Simulation summary

Crystal; Symmetry; Case; Method; Result; observed
beta-Bi2O3; -; +0.5% (001) biaxial strain; PBEsol; atomic volume 16.9 Å3/atom; unstrained Bi2O3 (P-421c): volume 16.88 Å³/atom (diffraction)
LiLa2RuO6; P21/c; -; optB88-vdW; calculated band-gap energy 0.23 eV; -
MgCaPH; #186; -; PBEsol+SOC; calculated band-gap energy 1.06 eV; -
full-Heusler Co2MnGe; -; -2% (111) biaxial strain; PBEsol; "lattice parameter a 5.605 Å; ρ 9.267 g/cm³; mean nearest-neighbour distance 2.407 Å; shortest Co nearest-neighbour distance 2.407 Å; maximum first-shell bond length around cobalt 2.487 Å; strain along the (111) plane normal 1.388 %"; unstrained Co2MnGe (L2_1 full Heusler, Fm-3m): a = 5.743 Å